DFT results

According to r2SCAN, Pd5Au2Sn in I4/mmm has an incompressibility of 168 GPa.

At the r2SCAN level, Ti₄Mg₂CN in P3̄m1, trigonal shows an incompressibility of 109 GPa.

At the r2SCAN level, orthorhombic triiron boride shows an incompressibility of 213 GPa.

At the r2SCAN level, SnPd₃Sr₄ in Pmm2, orthorhombic shows an incompressibility of 37 GPa.

At the r2SCAN level, CoYGe₃ in Cmmm, orthorhombic shows an incompressibility of 110 GPa.

According to r2SCAN, CoY₂Si₃ in P6/mmm, hexagonal has an incompressibility of 111 GPa.

At the r2SCAN level, TbAsSe in Pnma shows an incompressibility of 80 GPa.

According to r2SCAN, Ir₃SrSi₇ in R3̄c, rhombohedral has an incompressibility of 171 GPa.

According to r2SCAN, MgAu2Ga2 in P63/mmc has an incompressibility of 87 GPa.

At the r2SCAN level, RhRuCaAs₂ in I4̄m2, tetragonal shows an incompressibility of 78 GPa.

According to r2SCAN, MgZnSeS in P3m1 has an incompressibility of 60 GPa.

At the r²SCAN+rVV10 level, Sc₂CaTe₄ in Imma, orthorhombic shows an incompressibility of 42 GPa.

According to r2SCAN, Al₂Au₂Dy in P4/nmm, tetragonal has an incompressibility of 114 GPa.

According to r2SCAN, AuRh₂Sr₆ in P3̄1m, trigonal has an incompressibility of 26 GPa.

At the r²SCAN+rVV10 level, InSiTe₃ in P3̄1m, trigonal shows an incompressibility of 27 GPa.

According to r2SCAN, Sc3Mg3PdAu2 in P-62m has an incompressibility of 86 GPa.

According to r2SCAN, SnGaS₂ in I4/mcm, tetragonal has an incompressibility of 42 GPa.

According to r2SCAN, Ti₂SiSb₃ in P4̄m2, tetragonal has an incompressibility of 102 GPa.

At the r²SCAN+U level, NiCu₂O₂ in C2/c, monoclinic shows an incompressibility of 82 GPa.

At the r2SCAN level, Ni₂ZrSc in Amm2, orthorhombic shows an incompressibility of 123 GPa.

At the r2SCAN level, CoMgGe₂ in Cmcm, orthorhombic shows an incompressibility of 105 GPa.

At the r²SCAN+rVV10 level, ordered MoTe₀.₅Se₀.₅S in P3m1, trigonal shows an incompressibility of 52 GPa.

According to r2SCAN, alpha-GaLiSiO₄ has an incompressibility of 98 GPa.

At the r²SCAN+rVV10 level, Ti₂AgTe₄ in P1̄, triclinic shows an incompressibility of 47 GPa.

At the r2SCAN level, CuLu₃O₆ in P1̄, triclinic shows an incompressibility of 168 GPa.

According to r2SCAN, low-temperature monoclinic bismuth(III) phosphate has an incompressibility of 108 GPa. Experimentally, BiPO4 (P21/c) has a bulk modulus of 101 GPa (monazite-type monoclinic (phase II), 300 K, high-pressure powder XRD).

At the r2SCAN level, Tl₃B₃S₁₀ in P1̄, triclinic shows an incompressibility of 22 GPa.

According to r2SCAN, Zr2Fe3Ga in P63/mmc has an incompressibility of 134 GPa.

At the r2SCAN level, ε-NiIn in P6/mmm shows an incompressibility of 118 GPa.

At the r2SCAN level, Ir₉FeZr₂ in P4/mmm, tetragonal shows an incompressibility of 295 GPa.

According to r2SCAN, Fe₂Ba₂OS₂F₂ in I4/mmm, tetragonal has an incompressibility of 75 GPa.

According to r2SCAN, Al₃NiFe₂ in Pmmm, orthorhombic has an incompressibility of 133 GPa.